Computed values

Calculations on MoTiS2Te2 [P3m1, no. 156] with r2SCAN+D3(BJ) yield a near-Fermi-level density of states (DOS, window half-width ≈ 0.2 eV) of 0.285 states/eV per atom. Calculations on 27R-SiC [R3m] with PBEsol yield an a-axis lattice constant of 3.080 Å, a cell parameter along the c axis of 68.03 Å, a density ρ of 3.216 g/cm^3, a mean nearest-neighbour distance of 1.886 Å, a shortest C nearest-neighbour distance of 1.885 Å and a longest center-to-vertex distance in the C coordination polyhedron of 1.895 Å. In experiments on SiC (R3m), a = 3.073, c = 67.86 Å (27R) and the density is 3.21 g/cm³ (27R). With PBE, we obtain for Ni6BSi2 [P-62m, no. 189] (biaxially strained by -1% in the (0001) plane) a near-Fermi-level density of states (DOS, window half-width ≈ 0.2 eV) of 0.443 states/eV per atom, an E_strain of 1.016 meV per atom and a mean biaxial stress (tension positive) of -1.572 GPa. With PET-OMAD-S (machine-learned potential), we obtain for NaBi2 [Fd-3m] a softest optical mode frequency at q = 0 (negative if unstable) of 15.29 cm^-1. Calculations on Sc2S2Se [P-3m1] with HSE03 yield a calculated minimum direct band gap of 2.121 eV. With LDA, we obtain for FeSe [P6_3/mmc, no. 194] ([1-100] axis strained uniaxially by +1.5%) a magnetic moment of 0.8 Bohr magnetons per atom. With PBEsol, we obtain for orthorhombic perovskite TiBaO3 (biaxially strained by +2.4% in the (001) plane) a softest optical mode frequency at q = 0 (negative if unstable) of -218.7 cm^-1, an average electronic part of the relative permittivity of 5.919 and a direction-averaged n(0) of 2.433. In experiments on unstrained TiBaO3 (P4mm), the electronic permittivity is 5.76 (square of refractive index). In experiments on unstrained TiBaO3 (orthorhombic, Amm2), the refractive index is 2.395 (at 589 nm, least principal value). With PET-OMat-S (machine-learned potential), we obtain for Ni9CoFeMn [Amm2, no. 38] a cell volume per atom of 11 Å³ per atom. Calculations on Zr2CO [P4/mmm, no. 123] with PBEsol yield a calculated band gap of 0.0 eV. Calculations on double perovskite AgCs2AsCl6 with SevenNet-0 (machine-learned potential) yield a C11 of 21.49 GPa, a C12 of 22.47 GPa and a C44 of 7.93 GPa. Calculations on FeLaCa2O6 [R-3, no. 148] (biaxially strained by -1.2% in the (0001) plane) with PBE+U yield a magnetic moment of 0.3 Bohr magnetons per atom. With r2SCAN, we obtain for Cd7MgS6Se2 [P3m1, no. 156] a harmonic mean of the directional hole effective masses of 0.444 m0. Calculations on NiPt3S4 [R3m, no. 160] with rev-vdW-DF2 yield a formation energy per atom of -0.3 eV atom⁻¹. With SevenNet-0 (machine-learned potential), we obtain for NbTaLi2O6 [R-3, no. 148] ([1-100] axis strained uniaxially by +2%) a cell volume per atom of 11 Å³ per atom. With SevenNet-0 (machine-learned potential), we obtain for MnCdSSe [Cm, no. 8] (biaxially strained by -1% in the (001) plane) a cell volume per atom of 26 Å³ per atom. With PBE+D3(BJ), we obtain for GaInS2 [P-6m2, no. 187] an a-axis lattice constant of 3.733 Å, a cell parameter along the c axis of 15.83 Å, a density ρ of 4.324 g/cm^3, a mean nearest-neighbour distance of 2.445 Å, a shortest In nearest-neighbour distance of 2.499 Å and a longest center-to-vertex distance in the In coordination polyhedron of 2.779 Å. Calculations on SiSn [Imm2, no. 44] with PBE yield a softest optical mode frequency at q = 0 (negative if unstable) of 66.33 cm^-1. With LDA, we obtain for AgNaSe [P4/nmm, no. 129] (biaxially strained by -1.5% in the (001) plane) (remark: without LO-TO splitting) a highest-frequency Γ mode without LO–TO splitting of 177 cm^-1. Calculations on CdI2-type MgI2 with GW (G0W0@PBE) yield a calculated band gap of 5.2 eV. With r2SCAN+rVV10, we obtain for a two-dimensional crystal of MoS3 an E_vac − E_CBM of 5.5 eV. With PBEsol, we obtain for wurtzite BP (under 2.5 GPa pressure) a cell volume per atom of 11 Å³ per atom. Measurements on BP (F-43m) at ambient pressure find a volume of 11.68 Å³/atom (diffraction). Calculations on AlB7N8 [Cm] with PBE+D3(BJ) yield a conduction-band effective mass of 1.08 m0. Calculations on Zn2STe [P3m1, no. 156] (+2.25% shear deformation between [1-100] and [11-20]) with HSE06 yield a calculated minimum direct band gap of 1.237 eV. With HSE06@PBE, we obtain for Hf2SrBaO6 [P4/mmm, no. 123] (biaxially strained by +2% in the (100) plane) a calculated band gap of 5.3 eV. With PBE0@PBE, we obtain for Al2InBN4 [Cm, no. 8] a calculated band gap of 3.7 eV. With PET-MAD-S 1.6 (machine-learned potential), we obtain for Tl2ClBr [P4mm, no. 99] a formation energy per atom of -1.1 eV atom⁻¹. With WC, we obtain for hexagonal Fe2P (remark: doubtful: it includes the strain energy of another functional's geometry) a formation energy per atom of -0.5 eV atom⁻¹. Experiment gives it a formation enthalpy of -160.3 kJ/mol (298 K, relative to white phosphorus). With r2SCAN, we obtain for SnSi3O8 [C2/m, no. 12] (biaxially strained by -0.5% in the (100) plane) a conduction-band effective mass of 0.40 m0. With PBEsol, we obtain for SnSi4C5 [I-4, no. 82] (under 3 GPa pressure) an a-axis lattice constant of 7.047 Å, a cell parameter along the c axis of 4.473 Å, a density ρ of 4.352 g/cm^3, a mean nearest-neighbour distance of 1.905 Å, a shortest Si nearest-neighbour distance of 1.876 Å and a longest center-to-vertex distance in the Si coordination polyhedron of 1.909 Å. With SevenNet-0 (machine-learned potential), we obtain for Sb2TeSe [R-3m, no. 166] (remark: doubtful: it relaxed to a cell whose proportions differ from the given one's by over 8%) a formation energy per atom of 0.0 eV atom⁻¹. Calculations on InGa3Se2S2 [P3m1] (+2% biaxial strain in the (0001) plane) with r2SCAN+D4 yield a calculated minimum direct band gap of 0.944 eV. With PBEsol, we obtain for Sn2Ge5Se7 [C2/m] a cell volume per atom of 23 Å³ per atom.